First-principles data

Compound & Space group & Functional & Average volume per atom [Å³/atom] & experimental value \\
\hline
Ag2S & Cmcm & SevenNet-0 (machine-learned potential) & 22 & Ag2S (P21/c): volume 18.93 Å³/atom (diffraction) \\
SrLa & P$\bar{6}$m2 & DFT-PBEsol & 41 & - \\
copper tantalum selenide (Cu$_3$TaSe$_4$) & P$\bar{4}$3m & DFT-PBEsol & 22 & - \\
Fe$_4$Sb$_3$AsS$_4$ & P1 & DFT-PBEsol & 15 & - \\